Calculated properties

| Compound | Symmetry | System | Functional | Remark | Result | experiment |
|---|---|---|---|---|---|---|
| orthorhombic TiIr2 | Cmmm | - | r2SCAN meta-GGA | - | net spin moment 0.00 μ_B/atom | - |
| HfTi3 | P63/mmc | (10-10) surface | r2SCAN meta-GGA | - | surface energy γ 2.13 J m⁻² | - |
| monoclinic Al10Ge2O19 | Pm | - | HSE06 hybrid DFT | - | calculated electronic band gap 4.34 eV | - |
| cubic Nb3Zn3N | Fd-3m | - | r2SCAN+rVV10 | - | theoretical density 8.35 g/cm3; energy relative to the most stable decomposition products -34 meV atom⁻¹; cohesive energy of the solid 4.95 eV per atom; N(E_F) 0.58 per eV per atom | - |
| AlTaO3 | C2/m | - | HSE06 hybrid DFT | - | calculated minimum vertical gap between the valence and conduction bands 1.46 eV; calculated E_g (with SOC) 1.01 eV; theoretical density 4.88 g/cm3; energy relative to the most stable decomposition products 615 meV atom⁻¹ | - |
| orthorhombic RbO2 | Immm | - | r2SCAN meta-GGA | the magnetic order is undecided | maximum on-site magnetic moment 0.32 μ_B; magnetization 0.20 T | - |
| orthorhombic Hf3CP | Cmcm | - | r2SCAN meta-GGA | - | theoretical density 12.10 g/cm3; energy relative to the most stable decomposition products -23 meV atom⁻¹; cohesive energy of the solid 7.15 eV per atom; N(E_F) 0.34 per eV per atom | - |
| (20-3)-oriented monoclinic Ba3La4O9 surface | Cc | - | r2SCAN meta-GGA | - | surface energy γ 0.78 J m⁻² | - |
| tetragonal Tl2Ba3O6 | I4/mmm | - | HSE06 hybrid DFT | - | calculated minimum vertical gap between the valence and conduction bands 1.41 eV | - |
| (10-11)-oriented trigonal Sr2VCl6 surface | P321 | - | r2SCAN meta-GGA | - | surface energy γ 0.36 J m⁻² | - |
| (131)-oriented orthorhombic Ti2ZnGa3 surface | Cmmm | - | r2SCAN meta-GGA | - | work function Φ 4.41 eV | - |
| orthorhombic TmRhAl | Pnma | - | r2SCAN meta-GGA | 4f moments left out | net spin moment 0.00 μ_B/atom | - |
| triclinic Cu3Mo2O9 | P-1 | - | r2SCAN meta-GGA | - | net spin moment 0.00 μ_B/atom | - |
| rhombohedral Fe7Ge3 | R-3m | - | DFT (PBEsol) | - | shear modulus 99 GPa; Young's modulus E 258 GPa | - |
| monoclinic CdGa2Cl8 | Pc | - | r2SCAN+U, scaled to measurement | - | photoluminescence (PL) emission energy of divalent manganese from r2SCAN with a Hubbard U correction 2.00 eV | - |
| tetragonal Ba3Y2O6 | I4/mmm | - | r2SCAN meta-GGA | - | hole polaron level above the VBM 1.38 eV; stabilisation energy of the self-trapped hole relative to the delocalised hole 0.44 eV | - |
| tetragonal ordered EuMg0.5Zn0.5 | P4/mmm | - | r2SCAN+rVV10 | - | theoretical density 5.78 g/cm3; energy relative to the most stable decomposition products -3 meV atom⁻¹; cohesive energy of the solid 2.28 eV per atom; N(E_F) 0.75 per eV per atom | - |
| cubic TiTa63N64 | Fm-3m | - | r2SCAN meta-GGA | - | theoretical density 14.93 g/cm3; energy relative to the most stable decomposition products 361 meV atom⁻¹; cohesive energy of the solid 7.35 eV per atom; N(E_F) 0.28 per eV per atom | - |
| monoclinic LaP7 | P21/c | Zn incorporated on the P sublattice (Zn_P) | the study of a defect (r2SCAN, against HSE06's band edges) | - | ΔH_f of the defect at E_F = E_VBM + E_g/2 in its most favorable growth limit 2.15 eV | - |
| orthorhombic Pd2ZnSi | Cmcm | - | r2SCAN meta-GGA | - | theoretical density 8.94 g/cm3; energy relative to the most stable decomposition products 39 meV atom⁻¹; cohesive energy of the solid 4.10 eV per atom; N(E_F) 0.23 per eV per atom | - |
| Ba3InAs3 | Pnma | (100) surface | r2SCAN meta-GGA | - | surface energy γ 0.33 J m⁻² | - |
| (20-1)-oriented monoclinic Er3CuGa3 surface | C2/m | - | r2SCAN meta-GGA | - | work function Φ 3.17 eV | - |
| monoclinic Y4N2Te2S | C2/m | - | r2SCAN meta-GGA | - | cell volume per atom 24.3 Å³/atom | - |
| monoclinic Ba2Y(BO3)2Cl | P21/m | - | r2SCAN+U ΔSCF, scaled to measurement | - | est. first 4f-to-5d transition energy of Ce(III) in absorption 3.30 eV | - |
| La3AgSn3 | Cmcm | (021) surface | r2SCAN meta-GGA | - | surface energy γ 0.79 J m⁻² | - |
| ZrVSi | P4/nmm | (111) surface | r2SCAN meta-GGA | - | surface energy γ 2.32 J m⁻² | - |
| GaTaO4 | C2/m | - | HSE06 hybrid DFT | - | calculated electronic band gap 5.82 eV | GaTaO4 (P2/c): band gap = 4.61 eV (powder, diffuse reflectance) |
| tetragonal ZrMnRh2 | P4/mmm | - | r2SCAN meta-GGA | - | RMS Fermi velocity v_F,rms 6.34 10⁵ m/s; a-axis plasma frequency 3.74 eV; b-axis plasma frequency 3.74 eV; ω_p,c 5.09 eV | - |
| tetragonal Y5CS4 | I4/m | - | DFT (PBEsol) | - | bulk modulus B 103 GPa | - |
| tetragonal Sr16RuV7O32 | P4/mmm | - | r2SCAN+U | - | theoretical density 5.31 g/cm3; energy relative to the most stable decomposition products 40 meV atom⁻¹ | - |
| orthorhombic Pd5Al2 | Ibam | - | r2SCAN meta-GGA | - | net spin moment 0.00 μ_B/atom | - |
| (10-14)-oriented rhombohedral ordered Hf0.5Ti0.5N surface | R-3m | - | r2SCAN meta-GGA | - | adsorption energy of the undissociated N2 molecule with the r²SCAN meta-GGA -0.53 eV | - |